HSE06 gives Mg2CoPtSb2 (P-4m2) a calculated band gap of 0.00 eV.
WC predicts that SrCaPI (R3m) (using the SrCaAsI cell parameters) has a calculated band gap of 1.69 eV.
GGA-PBEsol predicts that CsLuScF₇ (Amm2) has a calculated band gap of 5.55 eV.
HSE06 predicts that ZnAgSb (P4/nmm) has a calculated band gap of 0.00 eV.
HSE06 predicts that Cs2ScAlTe4 (C2) (+3% biaxial strain in the (001) plane, other dimensions held) has a calculated band gap of 2.88 eV.
HSE06 gives NaLiZrF6 (P312) a calculated band gap of 9.35 eV.
HSE06 gives Zn₃Cu (I4/mmm) (using the Au₃Cu cell parameters) a calculated band gap of 0.00 eV.
HISS gives MoPt₂ (Immm) (under biaxial strain of +0.8% in the (100) plane) a calculated band gap of 0.00 eV.
HSE06 predicts that MgTlBiCl6 (P312) (-2.4% biaxial strain in the (11-20) plane) has a calculated band gap of 4.53 eV.
HSE06 gives MgPbCdO₂ICl (Cm) a calculated band gap of 3.76 eV.
As measured, unstrained LaAg (Pm-3m) has a band gap of 0 eV (a metal, no gap). WC predicts that LaAg (Pm3̄m) (using the LaIn cell parameters) has a calculated band gap of 0.00 eV.
GW (G0W0 from HSE06) gives Zn₅NiO₆ (C2/m) a calculated band gap of 3.14 eV.
LDA gives V₇Ge (Pm3̄) a calculated band gap of 0.00 eV.
DD-r²SCANH predicts that CSe (Pnma) (at a pressure of 1 GPa) has a calculated band gap of 3.70 eV.
DD-PBE0 predicts that Ba₄ClF₇ (Pm) has a calculated band gap of 9.73 eV.
LDA predicts that Cu2AuAg6Sn3 (C2/m) has a calculated band gap of 0.00 eV.
HSE06 predicts that NaSrSb (F-43m) has a calculated band gap of 2.16 eV.
HSE06 gives Sr₂Al₃Ge (Pmm2) a calculated band gap of 0.00 eV.
DD-r²SCANH predicts that HfSnO₄ (Cmmm) (under biaxial strain of -4.5% in the (001) plane) has a calculated band gap of 5.41 eV.
HISS predicts that Ga₃N₂P (I4̄m2) has a calculated band gap of 1.25 eV.
CAM-B3LYP gives AlBAs₂ (R3m) (ε = -3% along [11̄00], all other strain components zero) (remark: doubtful: the step to a band edge, which was taken from another method's bands, may not hold here) a calculated band gap of 3.76 eV.
HSE06 predicts that ordered Sn₀.₂₅Ge₀.₇₅Se₀.₂₅Te₀.₇₅ (Pm) (under biaxial strain of -0.5% in the (001) plane) has a calculated band gap of 0.58 eV.
AM05 predicts that D022 VAl₃ (under biaxial strain of -0.5% in the (110) plane) has a calculated band gap of 0.00 eV.
Experiment gives GaP (zincblende, F-43m) a band gap of 2.25 eV (indirect). HSE06 gives GaP (P4₂/mnm) a calculated band gap of 1.87 eV.
HSE06 predicts that MgS (P4₂/mnm) (under biaxial strain of -2% in the (110) plane) has a calculated band gap of 4.53 eV.
When unstrained AgGaSe2 (I-42d) is measured, the band gap is 1.8 eV (powder, optical band gap). HSE03 gives AgGaSe2 (R-3m) (on the lattice of AgAlSe2) a calculated band gap of 0.72 eV.
GGA-PBEsol gives half-Heusler LiAlGe a calculated band gap of 0.00 eV.
HSE06 predicts that NbMoN (P4/nmm) (under biaxial strain of +1% in the (001) plane) has a calculated band gap of 0.00 eV.
vdW-DF-C09 gives Hf₃C₂N (P3̄m1) ([0001]–[11̄00] shear strain: +1.8%) a calculated band gap of 0.00 eV.
HSE06 gives ZrSiC₂ (P6₃mc) ((0001) in-plane biaxial strain of -2.25%, no out-of-plane cell relaxation) a calculated band gap of 1.46 eV.
LAK gives Si2Ge3C (Imm2) (at 10 GPa) (remark: doubtful: the gap is so narrow that the bands may be crossed or inverted) a calculated band gap of 0.11 eV.
BLYP predicts that InGa₂Ge (R3̄m) has a calculated band gap of 0.00 eV.